Computed values

1. BaHfS$_3$ [R-3c]: DFT-PBEsol (remark: doubtful) average electronic part of the relative permittivity 9.483, n$_{avg}$ (long-wavelength limit, mean over directions) 3.079
2. WO3 [P-421m], +0.75% biaxial strain in the (001) plane: SCAN+rVV10 calculated smallest direct gap 1.760 eV [experiment: unstrained WO3 (P21/c): smallest direct gap = 3.5 eV (direct optical gap, photoelectrochemical)]
3. Cu$_2$TeBr$_6$ [R-3], -2.4% uniaxial strain along [1-100]: optPBE-vdW calculated smallest direct gap 1.142 eV
4. ZrTaSi [I4/mmm]: HSE12 volume per atom 18.0 Å³ per atom
5. Ti$_2$RuSi$_2$ [C2/m]: TM volume per atom 14.5 Å³ per atom
6. BaAg2Ge2 [I4/mmm]: BEEF-vdW ΔH$_f$ -0.33 eV/atom
7. Sc$_4$SiGeS$_2$ [I-4m2]: DFT-PBEsol single-crystal elastic constant C33 222.5 GPa, single-crystal elastic constant C44 34.60 GPa, VRH Poisson's ratio 0.254, speed of sound (longitudinal, polycrystalline) 6.560 km s⁻¹, polycrystalline transverse sound velocity 3.768 km s⁻¹, Debye temperature Θ$_D$ from the average sound velocity 470.9 K
8. HfZrNb$_2$V$_4$Ge$_4$ [I4mm]: PET-OMat-S (machine-learned potential) single-crystal elastic constant C44 89.19 GPa, VRH Poisson's ratio 0.341, speed of sound (longitudinal, polycrystalline) 5.425 km s⁻¹, polycrystalline transverse sound velocity 2.667 km s⁻¹, Debye temperature Θ$_D$ from the average sound velocity 352.5 K
9. chalcostibite CuSbS2 [Pnma], at 6 GPa: DFT (r2SCAN) volume per atom 19.2 Å³ per atom [experiment: CuSbS2 (Pnma) at ambient pressure: volume = 20.70 Å³/atom (diffraction)]
10. NbPt2S3Se3 [Cm]: r2SCAN+D3(BJ) Nb-site bond length averaged over the 6 nearest neighbours 2.565 angstrom
11. LaBiO$_4$ [I4$_1$/a]: DFT (LDA) hole effective mass m$_h$* harmonically averaged over directions 2.672 mₑ
12. Li2CdSiSe4 [I-4]: DFT-PBEsol volume per atom 23.8 Å³ per atom
13. Zr$_3$Nb$_3$SiAs$_2$ [P-62m]: AM05 DOS near E$_F$ (about ±0.2 eV) 1.230 states/eV per atom
14. GaAsO$_4$ [Cmmm]: DFT (LDA) calculated energy band gap 1.03 eV
15. Ga$_4$AlP$_2$As$_3$ [R3m]: AK13 average electronic part of the relative permittivity 8.867, n$_{avg}$ (long-wavelength limit, mean over directions) 2.978
16. Nb$_5$Cr [Cmmm], -2.4% biaxial strain in the (010) plane: hybrid DFT (HSE06) volume per atom 16.7 Å³ per atom
17. Ba4SbCl5 [Immm]: DFT-PBEsol ΔH$_f$ -2.22 eV/atom
18. AgInTeSe [I2$_1$2$_1$2$_1$]: HISS+SOC volume per atom 30.7 Å³ per atom
19. K$_3$MgZnBiO$_6$ [C2]: hybrid DFT (HSE06) Zn-site bond length averaged over the 6 nearest neighbours 2.198 angstrom
20. Ge7C [Amm2], -0.8% biaxial strain in the (001) plane: DFT-PBEsol DOS near E$_F$ (about ±0.2 eV) 0.130 states/eV per atom, strain energy E$_s$ 1.059 meV per atom, ⟨σ$_∥$⟩ (tension positive) -1.089 GPa
21. HfTi$_2$SiC$_4$ [P3m1]: DFT (r2SCAN) volume per atom 13.0 Å³ per atom
22. NbW$_2$Si$_6$ [C222]: HSE12s volume per atom 13.5 Å³ per atom
23. RbFeS$_2$ [C2/c], on the lattice of RbFeSe2: r2SCAN+rVV10 highest spin magnetic moment among all atomic sites 3.527 μB
24. Hf6N2O [P-31m], at 7.5 GPa: DFT (r2SCAN) (remark: without LO-TO splitting) top zone-centre optical mode 551 cm-1
25. TaNbAu [P4/nmm], on the lattice of TaNbPd: DFT (r2SCAN) DOS near E$_F$ (about ±0.2 eV) 0.633 states/eV per atom, isotropically averaged Drude plasma energy 4.919 eV, Drude plasma frequency for light polarized in the basal plane 5.106 eV, ω$_p$ ∥ c 4.522 eV, direction-averaged ρλ 10.85 10⁻¹⁶ Ω m², ρ$_{0λ}$ within the basal plane 9.959 10⁻¹⁶ Ω m²
26. SrNiPtZn2 [Cmcm]: r2SCAN+rVV10 volume per atom 18.2 Å³ per atom
27. Zr$_2$SnPtS$_8$ [P3m1]: optB88-vdW hole effective mass m$_h$* harmonically averaged over directions 1.811 mₑ
28. Zr$_2$S [P-3m1]: optB88-vdW volume per atom 20.3 Å³ per atom
29. RbGeSbBr$_6$ [P312], +2% uniaxial strain along [0001], other dimensions held: DFT (r2SCAN) strain energy E$_s$ 0.478 meV per atom, uniaxial stress (tension positive) 0.196 GPa
30. CuIn$_3$As$_2$S$_2$ [P-4m2]: SevenNet-l3i5 (machine-learned potential) lowest ω$_{opt}$(Γ) (< 0 if imaginary) 49.07 cm-1
31. LuVS$_4$ [C2/c]: DFT (r2SCAN) lowest ω$_{opt}$(Γ) (< 0 if imaginary) 31.42 cm-1
32. HfZr$_3$Pd$_2$ [P4mm]: PET-OMat-S (machine-learned potential) ΔH$_f$ -0.50 eV/atom